Computed values

Compound; Symmetry; System; Theory; Remark; Calculated E_g^dir [eV]; experiment
In2CdSe4; P-42m, No. 111; [110]–[001] shear strain: +4.5%; HSE06@PBE; -; 1.581; unstrained In2CdSe4 (P-42m): smallest direct gap 1.72 eV (photocurrent spectral response in a photoelectrochemical cell)
MoWSe4; Cc, No. 9; -; PBE0@PBE; -; 2.219; MoWSe4 (alloy, P63/mmc): smallest direct gap 1.56 eV (optical absorption at room temperature)
SrAg2ZrTe4; Cmm2; -; DFT-HSE06; -; 2.079; -
Al2ScInN4; P3m1, No. 156; +2% biaxial strain parallel to (10-10); DFT-HSE06; -; 2.436; -
MgCd3S4; Cmmm, No. 65; in the unit cell of Cd3MgSe4; PBE+D3(BJ); -; 0.315; -
GeSi2; Cm; +2% uniaxial strain along [100]; HSE06@PBE; doubtful: the step to a band edge, which was taken from another method's bands, may not hold here; 0.941; -
AuNaCl2; P3m1, No. 156; -; DFT-r2SCAN; -; 0.603; -
SnMg2SiAs4; I-4, No. 82; -2% biaxial strain parallel to (110); DFT-PBEsol; -; 1.117; -
ZrHfO4; Pc, No. 7; under 10 GPa; HSE03; -; 5.757; -
GaBP2; R3m, No. 160; -1% uniaxial deformation along [0001]; HSE06@PBE; -; 2.062; -
MgO; Fm-3m; at 6 GPa; GW (G0W0 from PBE); -; 7.752; MgO (Fm-3m) at ambient pressure: band gap 7.8 eV (direct)
ZnSiN2; R-3m, No. 166; [0001]–[11-20] shear strain: +5.4%; DFT-PBEsol; -; 2.192; -